Simulation summary

InB$_2$NSb$_2$ in #8 was studied in r2SCAN, where its formation energy equals 0.18 eV per atom.
Al$_6$Se$_5$S in #156 (under biaxial strain of +3% in the (0001) plane) was studied in MACE-MPA-0+D3(BJ) (machine-learned potential), where its average volume per atom equals 25.2 Å3/atom.
C$_{13}$H$_9$BrN$_2$O$_2$S in #14 was studied in HSE06+D3, where its average electron effective mass equals 6.81 mₑ.
In experiments on C10H8N3O6V (C2), the volume is 10.31 Å³/atom (293 K, diffraction). C10H8N3O6V in C2 was studied in rVV10, where its average volume per atom equals 9.9 Å3/atom.
WTi$_2$IrO$_8$ in #35 (at 20 gigapascals) was studied in r2SCAN, where its maximum distance from Ti to its first-shell neighbors equals 2.007 Å and its change in cell volume equals -6.533 %.
Experiment gives unstrained AlP (F-43m) a smallest direct gap of 3.56 eV (300 K). Within HSE06, wurtzite aluminum phosphide in #186 (under biaxial strain of -2.25% in the (0001) plane) is found to have a calculated minimum vertical band gap of 3.646 eV.
Within MACE-MPA-0 (machine-learned potential), Al2BN2As in P3m1 (remark: without LO-TO splitting) is found to have a highest-frequency Γ mode without LO–TO splitting of 1052 cm⁻¹.
Rb2AgLuF6 in Fm-3m was studied in SCAN+rVV10 (remark: doubtful), where its directionally averaged hole effective mass (harmonic mean) equals 2.140 mₑ.
Within r2SCAN+D3(BJ), Ta$_2$HfS$_2$Se$_4$ in #156 (at 1 gigapascals) is found to have a change in cell volume of -2.535 %.
AlMn in #123 (under biaxial strain of +2.4% in the (001) plane) was studied in WC (remark: not the ground state), where its total magnetic moment per atom equals 0.00 μB per atom.
HfRh$_5$Ni$_2$ in #139 was studied in PET-OMat-S (machine-learned potential) (remark: without LO-TO splitting), where its highest-frequency Γ mode without LO–TO splitting equals 243 cm⁻¹.
Within r2SCAN, Lu2Sc6SbAs7 in Imm2 (-1% uniaxial strain along [010]) is found to have an average volume per atom of 21.7 Å3/atom.
Experimentally, MnGe (cubic B20 (FeSi type), P213) has a saturation moment per atom of 1 μB (ceramic, high-field magnetisation). manganese monogermanide in #191 (spins antiparallel between neighbouring (0001) planes) was studied in HSE12s, where its total magnetic moment per atom equals 0.00 μB per atom.
Within PBEsol, Cs$_2$InH$_5$ in #123 is found to have a directionally averaged hole effective mass (harmonic mean) of 0.666 mₑ, a shear modulus (VRH average) of 12.66 GPa, an E$_{VRH}$ of 30.46 GPa, an elastic stiffness constant C$_{11}$ of 34.64 GPa and an elastic stiffness constant C$_{12}$ of 0.31 GPa.
Within r2SCAN, Ag2CoSiTe4 in I-42m (+2.4% biaxial strain in the (001) plane) is found to have a strain along the (001) plane normal of -2.945 %.
Within r2SCAN, Co$_2$PdAl$_4$ in #44 is found to have a formation energy of -0.30 eV per atom.
Within HSE06, SrAg2Hg6 in Immm (on the lattice of SrMg2Hg6) is found to have a density of states N(E) averaged over approximately E$_F$ ± 0.2 eV of 0.340 states/eV per atom.
Within PBEsol+DMFT, Fe$_{10}$CoNi in #2 is found to have a highest long-lived on-site d-electron moment in the paramagnetic (PM) phase of 2.043 Bohr magnetons and a max. d-shell μ$_{inst}$ of 2.485 Bohr magnetons.
Within PBEsol, Fe$_3$Co$_4$Ni$_5$ in #25 (+1.5% biaxial (001) strain at constant perpendicular cell length) is found to have a total magnetic moment per atom of 1.45 μB per atom.
Within PBEsol, La$_4$In$_2$O in #139 is found to have a calculated energy band gap of 0.00 eV.
NbCrP in #189 was studied in HSE06, where its density of states N(E) averaged over approximately E$_F$ ± 0.2 eV equals 0.371 states/eV per atom and its largest single-site spin moment (m$_{max}$) equals 0.000 Bohr magnetons.
Within r2SCAN-L, WCu$_3$ in #225 (under biaxial strain of -3.6% in the (001) plane) is found to have a calculated energy band gap of 0.00 eV.
V$_2$Ir$_3$Zn in #123 (at 4.5 gigapascals) was studied in rSCAN, where its density of states N(E) averaged over approximately E$_F$ ± 0.2 eV equals 0.851 states/eV per atom.
Within vdW-DF2, Co$_3$Cu$_3$Sb$_2$ in #38 (remark: doubtful: it includes the strain energy of another functional's geometry) is found to have a formation energy of 0.53 eV per atom.